First-principles data

At the DFT (r2SCAN) level, Ba8ScRh7F40 (P-1) shows a volume of 14.3 Å^3/atom. At the PET-OMat, on slabs that it relaxed and DFT didn't level, Li3Rh2Ga3 (No. 160) shows a weighted surface energy of the Wulff shape (slabs relaxed by MLIP only) of 0.87 J m⁻², an area fraction of the dominant facet family in the Wulff shape (slabs relaxed by MLIP only) of 42 %, an equilibrium morphology flatness (slabs optimized with a machine-learning force field alone) of 1.12, a Wulff shape elongation (slabs relaxed with an MLIP only) of 1 and a sphericity of the equilibrium crystal shape (MLIP-only slab relaxation) of 0.91. According to DFT (r2SCAN), the (100) bcc elemental iron surface has a ΔE_ads of undissociated N2 at the r²SCAN level of -0.67 eV. According to DFT (r2SCAN), fcc calcium metal (No. 225) has a volume of 43.1 Å^3/atom. Experiment gives it a volume of 43.63 Å³/atom (299 K, diffraction). At the derived from HSE06, and from the study of doping limits (r²SCAN, against HSE06's band edges) level, Mg2Si5N8 (No. 9) shows an energy difference between the n-type and p-type doping limits of 2.81 eV. At the DFT (r2SCAN) level, BaMg2O3 (No. 71) shows a shear elastic modulus of 68 GPa and a Young modulus of 171 GPa. At the RPBE level, the (10-2) Pd5Se4 surface (No. 14) shows a work function φ of 5.13 eV. At the DFT (r2SCAN) level, K3As2Te4 (No. 14) shows a magnetic moment of 0.00 Bohr magnetons per atom.